DFT results

crystal, symmetry, system, theory, remark, result, experiment
ordered SnSe1.25S0.75, Cm, "two-dimensional crystal, N = 3 layers", r²SCAN+D3(BJ)-ATM, doubtful, IP 6.3 eV, -
C49-titanium disilicide, -, "(001) surface, d_slab = 3.6 Å", PBEsol, -, "near-Fermi-level density of states (DOS, window half-width ≈ 0.2 eV) 0.737 states/eV per atom", -
Fe4CoNi3, Cmmm, -, LDA, -, "near-Fermi-level density of states (DOS, window half-width ≈ 0.4 eV) 1.298 states/eV per atom; spin polarization near E_F 5.09 %; largest on-site spin moment 2.300 μ_B", -
TiCrC2, R-3m, "Mo(Cr) defect, 1 of 7 replaced", PBEsol, -, substitution energy -0.2 eV, -
GeSi3C3Sn, P3m1, "Sb(Si) defect (next to 3 C), 1 of 12 replaced", PBE, -, "near-Fermi-level density of states (DOS, window half-width ≈ 0.4 eV) 0.169 states/eV per atom", -
ScAlN2, P3m1, "Si substituting for Al, 11.1% Si", PBE, doubtful, total spin magnetic moment of the cell 0.482 μ_B; largest on-site spin moment 0.037 μ_B, -
In4Al2P3As3, Cm, -, PBE, -, crystallographic density D_x 4.441 g/cm3; ⟨d_NN⟩ 2.502 Å; lattice parameter a 21.77 Å; b-axis lattice constant 4.183 Å; unit-cell edge length c 7.234 Å; lattice parameter β (conventional cell) 109.4 °, -
HfPbGeSiO8, P-1, -, SevenNet-0 (machine-learned potential), -, enthalpy of formation -2.0 eV atom⁻¹, -
elemental silicon, -, "(111) surface, 9.4 Å slab, dangling bonds saturated with H", r²SCAN, -, IP 5.0 eV, -
platinum dibismuthide, I4/mmm, -, PBE, -, lattice parameter a 3.445 Å; unit-cell edge length c 13.00 Å; crystallographic density D_x 13.19 g/cm3; ⟨d_NN⟩ 2.997 Å; smallest interatomic separation 2.997 Å, "PtBi2 (pyrite, Pa-3): density = 13.526 g/cm³ (298 K)"
Ca4ZnO5, I4/m, "(110) surface, d_slab = 5.3 Å", RPBE, doubtful, theoretical min. direct gap 2.634 eV, -
ScInN2, P4/mmm, "neutral N vacancy (next to 2 In and 4 Sc), 32-atom cell", PBE, -, mean outward NN displacement Δr around the defect 0.041 Å; largest displacement of a host atom 0.186 Å, -
Si2GeSn, R3m, "(11-20) surface, 10.2 Å film, hydrogen-capped", r²SCAN, -, IP 4.6 eV, -
TaWTi6C8, P2/m, -, SevenNet-l3i5 (machine-learned potential), -, polycrystalline transverse sound velocity 4.642 km s⁻¹; Debye temperature from elastic wave velocities 702.5 K, -
Cs2PbSnI6, P4/mmm, -, PET-OMat-S (machine-learned potential), -, enthalpy of formation -1.1 eV atom⁻¹, -
ordered Ge1.5Si1.5N4, R3, "neutral Vac(Si) defect, 28 atoms per supercell", PBEsol, -, mean outward NN displacement Δr around the defect 0.149 Å; largest displacement of a host atom 0.278 Å, -
ferroelectric orthorhombic zirconium oxide, -, -, HSE06@PBE, -, theoretical energy gap 5.9 eV, ZrO2 (P21/c): band gap = 5.5 eV
ordered SnGe0.5Si1.5N4, Pm, "Bi(Si) defect (site 3 of 3), 1 of 6 replaced", PBE, -, theoretical maximum gap around the Fermi energy 0.358 eV; theoretical highest occupied to lowest unoccupied eigenvalue gap 0.000 eV, -
ordered Hf0.5Ti0.5O2, Pmn21, "(100) surface, d_slab = 7.8 Å", PBE, doubtful: it includes the strain energy of another functional's geometry, surface energy γ 0.5 J m-2, -
HfTiC, Cmmm, "(100) surface, d_slab = 7.1 Å", PBE, -, surface energy γ 2.2 J m-2, -
ordered SnPbS0.5SeTe0.5, Pmmm, -, LAK, -, theoretical energy gap 0.0 eV, -
zirconium(III) nitride, P63/mmc, "(10-10) surface, d_slab = 11.0 Å", PBEsol, -, E_vac − E_F 3.4 eV, ZrN (Fm-3m): work function = 3.9 eV
RhCo, R-3m, "(10-11) surface, d_slab = 9.0 Å", PBE, -, magnetic moment per atom 1.0 Bohr magnetons per atom, -
Y2In, P63/mmc, "(11-20) surface, d_slab = 10.6 Å", PBEsol, -, E_vac − E_F 3.5 eV, -